Simulation summary

- rock-salt HgS (space group #225): PBEsol mean atomic volume 20.4 Å3/atom; vs expt.: HgS (F-43m): volume = 25.05 Å³/atom (diffraction)
- PdNi3 (space group #225): PBE (remark: without LO-TO splitting) ω_max(Γ) 225 cm-1
- Ge2V2Te5 (space group #164): HSEsol maximum local spin moment 2.099 Bohr magnetons
- GeSb2O6 (space group P-31m): HSE06@PBE theoretical band gap 2.53 eV
- MoIrO6 (space group #123): PBEsol electronic density of states at the Fermi level N(EF) 0.361 states/eV per atom
- ordered Sc0.8Ga0.2N (space group #12): HSE06 theoretical smallest direct gap 2.379 eV
- ZrNI (space group #166), biaxial ε∥ = -1.5%, (0001) plane: r2SCAN+rVV10 electron effective mass 0.82 m0
- monoclinic InSe (space group #12): GW (G0W0@PBE) theoretical band gap 0.99 eV; vs expt.: InSe (phase not stated): band gap = 1.26 eV (bulk)
- Ba2S3 (space group I41md), +4.5% uniaxial strain along [001], other dimensions held: PBEsol (remark: without LO-TO splitting) ω_max(Γ) 471 cm-1
- ordered TiSi0.5Ge0.5 (space group #12): PBEsol d_min(Ge–first shell) 2.616 Å, largest Ge–ligand distance in the first coordination shell 2.879 Å
- In3Al2PSb4 (space group #160): BLYP DOS near EF (about ±0.2 eV) 0.040 states/eV per atom
- ordered Hf0.5Ti1.5N (space group #31): PBEsol mean atomic volume 12.8 Å3/atom
- Ta2NbC3 (space group Immm): SevenNet-0 (machine-learned potential) bulk modulus K 307 GPa
- Se (space group #152), (0001) biaxial strain, ε∥ = -2.25%, ε⊥ = 0: PBE+D3(BJ) avg. NN distance rNN 2.450 Å, d_min(Se–first shell) 2.450 Å, largest Se–ligand distance in the first coordination shell 2.450 Å
- In4GaAl2P7 (space group #160), uniaxial strain ε = -2% along [0001]: PBEsol electron effective mass 0.14 m0
- MgSn3Cd2O6 (space group P4mm), at 3 GPa: r2SCAN+rVV10 (remark: doubtful: the gap is so narrow that the bands may be inverted) hole effective mass mh* harmonically averaged over directions 0.695 m0